DFT results

Compound & Symmetry & System & Method & Remark & Result & expt. \\
\hline
Ba3MgO & Pm-3m & - & r²SCAN & - & frequency of the lowest Γ-point optical mode (negative values denote imaginary frequencies) 46.74 cm⁻¹ & - \\
CaMg$_{5}$Se$_{6}$ & C2/m & +0.5% biaxial strain in the (100) plane & r²SCAN+rVV10 & - & strain energy E$_{s}$ 0.450 meV/atom; mean biaxial stress (tension positive) 0.674 GPa & - \\
CdAlPSe & R3m & - & PBEsol on HSE06 bands + SOC & - & isotropic average of the electron mobility at T = 300 K 830.3 cm²/Vs; μ$_{n}$ (⊥ c, T = 300 K) 758.2 cm²/Vs; electron mobility μ$_{e}$ in the c direction at 300 K 974.3 cm²/Vs; hole mobility at 300 K averaged over x, y and z 101.7 cm²/Vs; μ$_{h}$ in the basal plane at 300 K 128.4 cm²/Vs; hole mobility along the c axis at 300 K 48.21 cm²/Vs & - \\
In$_{6}$N$_{2}$P$_{3}$As & P3m1 & - & HSE & - & volume 22.5 Å^3/atom & - \\
SrSi$_{2}$ & Pnma & - & PET-OMAD-S (machine-learned potential) & - & volume 24.5 Å^3/atom & SrSi2 (P4132): volume = 23.26 Å³/atom (diffraction) \\
Ti$_{2}$AgCu & P4mm & - & r²SCAN & - & phonon-induced electrical resistivity parallel to the basal plane at 300 K 17.69 μΩ·cm; ρ$_{c}$ (phonon-limited, 300 K) 31.05 μΩ·cm; dimensionless electron–phonon coupling λ$_{el}$-ph 0.285; mean free path l$_{e}$ of conduction electrons at 300 K 6.619 nm & - \\
LiCuInAlTe$_{4}$ & I$\bar{4}$ & +3% uniaxial strain along [110] & r²SCAN & - & frequency of the lowest Γ-point optical mode (negative values denote imaginary frequencies) 51.61 cm⁻¹; mean electronic dielectric constant ε$_{∞}$ 7.720; zero-frequency electronic refractive index (directional average) 2.778 & - \\
Ga$_{3}$Al$_{3}$TeSe$_{2}$S$_{3}$ & P31m & - & HSE06+D3(BJ) & - & frequency of the lowest Γ-point optical mode (negative values denote imaginary frequencies) 66.32 cm⁻¹ & - \\
BaSeSO$_{6}$ & R3 & - & optB86b-vdW & - & direction-averaged hole mass m$_{h}$ (harmonic mean) 2.098 mₑ & - \\
YNi$_{4}$Si & Cmmm & - & r²SCAN & - & mean density of states in a window of roughly ±0.2 eV centred on E$_{F}$ 0.586 states/eV per atom; polarization-averaged intraband plasma energy 4.420 eV; direction-averaged ρλ 11.18 10⁻¹⁶ Ω m² & - \\
La$_{2}$Cr$_{2}$O$_{3}$Se$_{2}$ & I4/mmm & on the lattice of La2Cr2O3S2 & HSE & - & net magnetization 0.89 μB per atom & - \\
LuNbS2O2 & C2 & - & r²SCAN+D3(BJ) & doubtful & mean electronic dielectric constant ε$_{∞}$ 8.029; zero-frequency electronic refractive index (directional average) 2.834 & - \\
NiAs-type SnCu & P63/mmc & - & vdW-DF-cx & - & heat of formation -0.07 eV per atom & - \\
K$_{2}$GeCl$_{6}$ & I4/m & +4.5% shear strain between [100] and [001] & GGA-PBEsol & - & frequency of the lowest Γ-point optical mode (negative values denote imaginary frequencies) 28.67 cm⁻¹; mean electronic dielectric constant ε$_{∞}$ 3.059; zero-frequency electronic refractive index (directional average) 1.749 & - \\
BeSe & P4$_{2}$/mnm & - & r²SCAN & - & heat of formation -0.88 eV per atom & - \\
SnC & P3m1 & +1.6% biaxial strain in the (0001) plane & GGA-PBEsol & without LO-TO splitting & ω$_{max}$(Γ) 639 cm⁻¹ & - \\